Calculations on ilmenite-type calcium stannate with HSE06 yield a calculated Eg^dir of 5.07 eV and a calculated band gap including spin-orbit coupling of 4.80 eV. Measurements on it find a band gap of 4.4 eV (powder, optical absorption).

Calculations on the (331) surface of cubic MnCo₇ (space group Fm3̄m) with r2SCAN yield a surface energy per unit area of 2.61 J/m^2.

With r2SCAN, we obtain for monoclinic La₂ThSc₃Bi₄Sb₂ (space group C2/m) a formation energy per atom of -1.06 eV per atom.

Calculations on CaO2 (space group I4/mmm) with HSE06 yield a calculated energy gap of 5.03 eV.

Calculations on monoclinic Na₄B₅C₅ (space group Cm) with isotropic Eliashberg theory in PBEsol yield a Tc (isotropic Migdal–Eliashberg) of 32.9 K.

Calculations on tetragonal LiZn₂GaO₄ (space group I4̄2m) with TASK yield a calculated energy gap of 3.29 eV.

Calculations on orthorhombic WSb₂O₆ (space group Fmm2) with HSE06 yield a calculated Eg^dir of 3.46 eV. When WSb2O6 (P-1) is measured, the band gap is 2.42 eV (nanostructure, UV-vis absorption edge of a suspension).

Calculations on hexagonal Zr₂B₂C (space group P6₃/mmc) with r2SCAN yield a mass per unit volume of 6.28 g/cc, an energy above the convex hull of competing phases of 42 meV/atom, an energy of cohesion of 7.27 eV per atom and an electronic DOS g(EF) of 0.10 per eV per atom.

Calculations on trigonal Cu₂CmBS₄ (space group P3₁21) with HSE06 yield a calculated energy gap of 2.19 eV.

With r2SCAN, we obtain for the (210) surface of cubic Mg₄GeP₄ (space group P4̄3m) an ionization potential of 4.86 eV.

Calculations on monoclinic Li₂GeSe₂ (space group P2₁/m) with HSE06 yield a calculated energy gap of 1.08 eV.

With DD-r²SCANH with spin-orbit coupling, we obtain for monoclinic GeSi₁₁C₁₂ (space group Pm) a calculated energy gap of 3.45 eV.

With HSE06, we obtain for Ba4Y3AgAl4O15 (space group P63mc) a calculated Eg^dir of 4.71 eV.

Calculations on the (210) surface of CsTlGe2Te4 (space group P21/c) with r²SCAN+rVV10 yield a surface energy per unit area of 0.23 J/m^2.

Calculations on trigonal Pt₂TiO₆ (space group P321) with r²SCAN+U yield a net magnetic moment μ of 0.00 μB/atom.

Calculations on cubic LaPd₃ (space group Pm3̄m) with a learned potential, quasi-harmonic to first order, on a structure that the potential relaxed and DFT didn't yield a linear thermal expansion coefficient αc at 300 K calculated with a machine learning interatomic potential of 13.1 ×10⁻⁶ K⁻¹.

With r2SCAN, we obtain for orthorhombic Pt₂Nb₃O₇ (space group Pmma) a mass per unit volume of 7.87 g/cc, an energy above the convex hull of competing phases of 143 meV/atom, an energy of cohesion of 6.49 eV per atom and an electronic DOS g(EF) of 0.14 per eV per atom.

With r2SCAN, we obtain for trigonal Sc₂SbBr₂ (space group P3̄m1) an average volume per atom of 27.7 Å3/atom.

With HSE06, we obtain for tetragonal ZnGa₂HfN₄ (space group I4̄2m) a calculated energy gap of 3.39 eV.

With G0W0 from r²SCAN, we obtain for rhombohedral Ca₂TiNbO₆ (space group R3̄) a G0W0 band narrowing at the Fermi level (r2SCAN starting point) of 10 %, a G0W0 occupied bandwidth (r2SCAN starting point) of 0.47 eV and a Fermi-level renormalisation factor Z from single-shot GW on r²SCAN of 0.56.

With r²SCAN+U, we obtain for cubic Ca₂TiO₄ (space group Fd3̄m) an average volume per atom of 13.4 Å3/atom.

With r²SCAN, Reuss's bound at 300 K, we obtain for rutile chromium dioxide (space group P4₂/mnm) a r2SCAN-calculated K_Reuss at 300 K of 241.4 GPa. When it is measured, the bulk modulus is 235 GPa (powder, high-pressure X-ray diffraction).

Calculations on tetragonal Pd₂Cu₅Be₅ (space group P4/mmm) with r²SCAN, for the best-conducting or the mean polarisation (remark: above a zero of ε1 at 4.20 eV that is too damped to count) yield a lowest plasmon resonance energy (max-conductivity or avg. polarization) of 15.96 eV.

Calculations on trigonal LuScTe₂ (space group P3̄m1) with r²SCAN+rVV10 yield a net magnetic moment μ of 0.00 μB/atom.